Simulation summary

| crystal | symmetry | system | theory | remark | work function [eV] | measured |
|---|---|---|---|---|---|---|
| C2As2Te | - | ultrathin sheet | PBEsol | - | 4.69 | - |
| ZrN | - | thin (10-10)-oriented layer, ~8 Å thick, outermost Zr replaced by Hf | r²SCAN+rVV10 | - | 3.97 | - |
| monoclinic TiTaS2Te2 | C2/m | ultrathin sheet, 1L | r²SCAN+rVV10 | - | 4.75 | - |
| Li5Al4 | P-3m1 | (11-20) surface, 6.7 Å film | PBE | - | 4.00 | - |
| RuIr | - | thin (110)-oriented layer, around 8 Å thick, {100} surface in the parent cubic setting, substitutional Ag on the outermost Ir sites | PBE | - | 4.66 | - |
| InSn2 | P21 | (001) surface, 9.0 Å film | PBE | - | 3.86 | - |
| (001)-oriented MnP-type PtSi surface | - | 11.8 Å thin film | optB86b-vdW | - | 4.88 | PtSi (Pnma): work function 4.97 eV |
| (010)-oriented monoclinic Cu2GeSe3 surface | Cc | 6.0 Å thin film | r²SCAN+D3(BJ)-ATM | - | 5.31 | - |
| Hf2Ag | I4/mmm | (001) surface, 5.9 Å film | PBE | - | 3.84 | - |
| ZrP2 | Pnma | (010) surface, 3.5 Å film | PBEsol | - | 4.47 | - |
| (100)-oriented tetragonal PtCuAl4 surface | I422 | 12.3 Å thin film | PBE | - | 4.27 | - |
| (11-20)-oriented rhombohedral NaCu4Sb2 surface | R-3m | 6.4 Å thin film | r2SCAN | - | 3.97 | - |
| (10-10)-oriented NiAs-type NiBi surface | - | 3.6 Å thin film | PBE | - | 4.48 | - |
| CrNbC2 | P-6m2 | (11-20) surface, 4.4 Å film | r2SCAN | doubtful | 3.95 | - |
| (001)-oriented C54-TiSi2 surface | - | 10.7 Å thin film | PBE | - | 3.68 | TiSi2 (Fddd): work function 4 eV |
| Ti | Fm-3m | (001) surface, 12.2 Å film | PBEsol | - | 4.15 | Ti (P63/mmc): work function 4.33 eV (clean surface in vacuum) |
| trigonal In2GaTe4 | P3m1 | ultrathin sheet, number of layers: 2 | r2SCAN | doubtful | 4.00 | - |
| MnCoGe2 | C2/m | (100) surface, 5.5 Å film | vdW-DF-cx | - | 4.35 | - |
| (100)-oriented orthorhombic ordered Hf0.5Ti0.5Si surface | Pmn21 | 9.2 Å thin film | vdW-DF-cx | - | 3.55 | - |
| TaC | - | thin (11-20)-oriented layer, ~8 Å thick, outermost Ta replaced by Nb | PW91 | - | 3.77 | - |
| IrTe2 | - | thin (100)-oriented layer, ~10 Å thick, outermost Te replaced by Se | r2SCAN | - | 5.28 | - |
| CrB | - | thin (001)-oriented layer, thickness ≈ 9 Å | PBEsol | - | 4.82 | - |
| (10-11)-oriented hexagonal LaCu2 surface | P6/mmm | 5.3 Å thin film | AM05 | - | 1.55 | - |
| Nb2AsP | Imm2 | (010) surface, 5.1 Å film | PW91 | - | 4.43 | - |
| (001)-oriented rocksalt MnO surface | Fm-3m | 8.7 Å thin film | optB88-vdW | not the ground state | 3.09 | - |
| (110)-oriented orthorhombic PtPdZn2 surface | Cmcm | 10.4 Å thin film | PBE | - | 4.73 | - |
| Ag2NiSn | - | (100) film, about 9 Å thick (on the ordered crystal's own axes), with Cu for the outermost Ni | PBEsol | - | 4.70 | - |
| 3R-Nb2CS2 | - | ultrathin sheet, 1L | optB88-vdW | doubtful | 5.88 | - |
| (11-20)-oriented hexagonal CoNi surface | P-6m2 | 8.6 Å thin film | r2SCAN | - | 4.41 | - |
| NbSi2 | - | (0001) film, about 9 Å thick | PBE | - | 4.08 | - |
| (110)-oriented inverse Heusler Mn2RuSi surface | F-43m | 8.1 Å thin film | PBEsol | doubtful | 4.79 | - |
| (010)-oriented monoclinic Ge2Sb2Te5 surface | Cm | 9.0 Å thin film | AM05 | doubtful | 4.52 | Ge2Sb2Te5 (metastable rock salt, Fm-3m): work function 5.1 eV (film, (111) face, laser photoemission) |